{"formula": "lithium niobate-type TiMgO3", "xc": "MACE-MPA-0 (machine-learned potential)", "V/N [A^3/atom]": 10.6, "experimental value": "TiMgO3 (R-3): volume 10.25 Å³/atom (diffraction)"}
{"formula": "cubic CdCaNaSb", "sg": "F-43m", "case": "on the lattice of NaCaCdBi", "xc": "DFT (PBEsol)", "lowest ω_opt(Γ) (< 0 if imaginary) [cm^-1]": 62.07}